Calculated properties

| crystal | symmetry | system | observed | functional | remark | result |
|---|---|---|---|---|---|---|
| BaBSiH | P3m1 | - | - | PET-OMat-S (machine-learned potential) | - | volume 16.3 Å^3/atom |
| InGaZnO4 (IGZO) | R3m | -2% equibiaxial strain in (0001) | unstrained InGaZnO4 (R-3m): band gap = 3.5 eV (single crystal) | PBE | - | calculated Eg^dir 1.214 eV |
| MoP | P-6m2 | - | volume = 14.35 Å³/atom (diffraction) | optB88-vdW | - | volume 14.7 Å^3/atom |
| rhombohedral barium titanate | - | - | volume = 12.83 Å³/atom (diffraction) | vdW-DF-cx | - | volume 12.9 Å^3/atom |
| BaCaCu2Se4 | P4/mmm | - | - | PBE | without LO-TO splitting | highest phonon wavenumber at q = 0 (without LO–TO splitting) 210 cm-1 |
| AgTlSe2 | R3m | - | - | PET-OMat-S (machine-learned potential) | - | E_form -0.17 eV per atom |
| Co2NiSn2S2 | C2/m | -2.25% equibiaxial strain in (001) | - | MACE-MPA-0 (machine-learned potential) | - | volume 15.4 Å^3/atom |
| CoAg | P-6m2 | - | - | PBE | - | E_form 0.45 eV per atom |
| Ta2MoGa | Fm-3m | - | - | r2SCAN | - | total DOS at the Fermi energy 1.250 states/eV per atom; ⟨vF⟩ 2.893 10⁵ m/s |
| Ta2TiSi6 | C222 | - | - | MACE-MPA-0 (machine-learned potential) | - | G_VRH 149.0 GPa; VRH-averaged elastic modulus E 365.4 GPa |
| HfNbSe4 | P2/m | - | - | r2SCAN+D3(BJ) | - | volume 23.3 Å^3/atom |
| Ta2MoRu3Si3 | Amm2 | - | - | LDA | - | electronic density of states near the Fermi level (within about 0.2 eV) 0.685 states/eV per atom |